First-principles data

Q: What does Stillinger-Weber (force field) give for wurtzite HgS (P63mc)?
A: The volume is 25 Å3/atom.
When HgS (F-43m) is measured, the volume is 25.05 Å³/atom (diffraction).

Task: estimate the DFT-PBEsol result for an atomically thin sheet of CoCl2 (2L, θ = 180°, Cl aligned over a deeper Cl atom).
Answer: net magnetization 1.0 μ_B/atom

Task: estimate the rev-vdW-DF2 result for Sn4S3Se4Te (P3m1).
Answer: enthalpy of formation -0.3 eV/atom

Task: estimate the DFT-PBEsol result for Ni3SeS (R3) (1 + 1 superlattice).
Answer: enthalpy of formation -0.4 eV/atom